When Ti2ZrPb3O9 in Pm, No. 6 (+1.6% biaxial strain in the (010) plane, other dimensions held) is calculated with SevenNet-l3i5+D3(BJ) (machine-learned potential), the energy relative to the unstrained cell is 4.539 meV/atom and the mean in-plane stress, positive in tension is 3.153 GPa.

When BiBr3 in P6322 is calculated with rev-vdW-DF2, the volume is 34 Å³ per atom. Experiment gives BiBr3 (C2/m) a volume of 36.37 Å³/atom (diffraction).

When NaLaSn2O6 in I-42m is calculated with MACE-MPA-0 (machine-learned potential), the volume is 13 Å³ per atom.

We ran PBE+D3 on Al2SeS in R3m and found that its volume is 24 Å³ per atom.